Computed values

PBEsol run on NiSi [Pmmn], -4.5% uniaxial strain along [001], other dimensions held finished: lowest optical phonon frequency at Γ (imaginary shown as negative) = 194.2 cm⁻¹
PBEsol run on RuW7 [Im-3m] finished: ΔEf = 0.09 eV/atom
r2SCAN+D3(BJ) run on Sn3GeO8 [No. 10] finished: CBM effective mass = 0.30 m_e
PBEsol run on Hf3Zr3Al2N2 [No. 38], ε_biax = +3.6% in the (100) plane finished: a = 8.671 angstrom, b = 3.430 angstrom, unit-cell parameter c = 11.78 angstrom, volumetric mass density = 8.449 g cm⁻³, avg. NN distance rNN = 2.384 angstrom, smallest first-neighbour distance of nitrogen = 2.222 angstrom
LDA run on MgCdZn2O4 [No. 25], ε_biax = -1% in the (100) plane finished: average volume per atom = 12.3 Å3/atom
PET-OMAD-S (machine-learned potential) run on L12 LuGa3 finished: average volume per atom = 17.8 Å3/atom [expt.: volume = 18.11 Å³/atom (diffraction)]
PET-MAD-S 1.6+D3(BJ) (machine-learned potential) run on TaOCl3 [No. 136], under an applied pressure of 1.5 GPa finished: average volume per atom = 21.1 Å3/atom
r2SCAN run on Cs2HgS [No. 225] finished: Poisson's ratio (Voigt–Reuss–Hill average) = 0.294, aggregate compressional wave velocity VP = 2.249 km s⁻¹, polycrystalline transverse sound velocity = 1.216 km s⁻¹, Debye temperature from elastic constants = 120.4 K
PBEsol run on LiAlO2 [No. 33] finished: static relative permittivity = 6.1
HSE06 run on hexagonal diamond Si [No. 194] finished: calculated VBM–CBM gap = 1.00 eV [expt.: band gap = 1.2 eV (4-layer polytype, optical transmission)]
PBEsol run on AlCu [P4/nmm] finished: calculated VBM–CBM gap = 0.00 eV [expt.: AlCu (body-centered orthorhombic): band gap = 0 eV (metallic, no gap)]
r2SCAN run on alpha-WP2, +2.4% [001] uniaxial strain finished: average DOS within approximately ±0.2 eV of the Fermi level = 0.235 states/eV per atom, strain energy Es = 8.165 meV per atom, σ_uniaxial (tensile > 0) = 7.544 GPa
r2SCAN run on Cr3InN [No. 221] finished: average volume per atom = 11.8 Å3/atom
PBE run on GeSiO4 [No. 14] finished: a = 5.157 angstrom, b = 4.356 angstrom, unit-cell parameter c = 5.156 angstrom, volumetric mass density = 5.184 g cm⁻³, avg. NN distance rNN = 1.794 angstrom, angle between the a and c axes of the conventional cell = 114.3 °
PBE run on W2TiVO8 [No. 47] (remark: doubtful: the cells may be in different spin or electronic states, so their differences needn't come from the stated change) finished: average DOS within approximately ±0.4 eV of the Fermi level = 0.605 states/eV per atom
MS2 run on wurtzite GaAs [P63mc] finished: average volume per atom = 23.0 Å3/atom [expt.: GaAs (F-43m): volume = 22.59 Å³/atom (diffraction)]
PET-OMat-S (machine-learned potential) run on Sc4InN5 [No. 166] finished: average volume per atom = 11.8 Å3/atom
r2SCAN run on HfTa2W2C5 [No. 44], +2.4% strain along the [010] axis, no transverse cell relaxation finished: avg. NN distance rNN = 2.211 angstrom, smallest first-neighbour distance of tungsten = 2.192 angstrom, longest W bond length in the first coordination shell = 2.284 angstrom
r2SCAN+D3(BJ) run on K2NaGaAs2 [No. 72] finished: average volume per atom = 26.5 Å3/atom [expt.: volume = 27.31 Å³/atom (diffraction)]
PBE+D3(BJ) run on 4Hb-TaSe2 [No. 194], ε_biax = -3.6% in the (0001) plane finished: average volume per atom = 19.6 Å3/atom [expt.: unstrained TaSe2 (P63/mmc): volume = 21.75 Å³/atom (diffraction)]
r2SCAN run on Hf2Si2PI [No. 99] (remark: doubtful) finished: average DOS within approximately ±0.2 eV of the Fermi level = 0.195 states/eV per atom
PBEsol run on FeCoMn [No. 156] (remark: doubtful) finished: average DOS within approximately ±0.2 eV of the Fermi level = 1.374 states/eV per atom, ⟨vF⟩ = 2.914 10⁵ m/s, spin polarization ratio near the Fermi energy = -3.36 %, highest spin magnetic moment among all atomic sites = 0.741 μ_B, orientationally averaged unscreened plasma frequency = 6.265 eV, in-plane Drude plasma frequency = 6.930 eV
RPBE+D3 run on GaP [F-43m], on the lattice of GaAs finished: Poisson's ratio (Voigt–Reuss–Hill average) = 0.133, aggregate compressional wave velocity VP = 5.377 km s⁻¹, polycrystalline transverse sound velocity = 3.499 km s⁻¹, Debye temperature from elastic constants = 398.1 K [expt.: unstrained GaP (F-43m): Poisson's ratio = 0.31 (single crystal), longitudinal speed of sound = 6.32 km/s (298 K), transverse speed of sound = 3.75 km/s; unstrained GaP (cubic, F-43m): Debye temperature = 460 K]
optB88-vdW run on GeSi3C4 [No. 160] (remark: doubtful: it relaxed to a cell whose proportions differ from the given one's by over 8%) finished: ΔEf = 0.59 eV/atom